LDA predicts that AlBN₂ [P6̄m2] has a formation energy from the elements of -0.59 eV/atom. rigid-ion Morse (force field) gives polar orthorhombic ZrO₂ (+2% (100) biaxial strain) an energy relative to the unstrained structure of 14.80 meV atom⁻¹ and a mean in-plane normal stress in the tension-positive convention of 10.15 GPa. PBE0 gives inverse Heusler Mn₂CoAl (+2.4% biaxial strain in (001), no Poisson relaxation) (remark: doubtful: the step to a band edge, which was taken from another method's bands, may not hold here) a calculated electronic band gap of 0.38 eV. GGA-PBEsol predicts that Zr3Sn3N8 [R-3m] has a calculated Eg (direct) of 1.757 eV. rev-vdW-DF2 gives an isolated sheet of GeSb₂S₄ (+1% in-plane biaxial strain) (remark: doubtful) a vacuum work function of 6.23 eV. LDA predicts that ordered Sn₀.₁₂₅Si₀.₈₇₅ [Pm] has a cell volume per atom of 21.3 Å³/atom. r²SCAN gives Co3Cu3Sn2 [R-3m] (remark: doubtful: it includes the strain energy of another functional's geometry) a formation energy from the elements of 0.15 eV/atom. In experiments on unstrained Zr0.5Ti0.5O2 (zirconium titanate, Zr/Ti disordered, Pbcn), the highest zone-centre phonon is 790 cm⁻¹ (powder, Raman spectroscopy). GGA-PBEsol predicts that ordered Zr₀.₅Ti₀.₅O₂ [Pmma] (-4.5% biaxial strain in (001), no Poisson relaxation) (remark: without LO-TO splitting) has a highest Γ-point phonon frequency of 818 1/cm.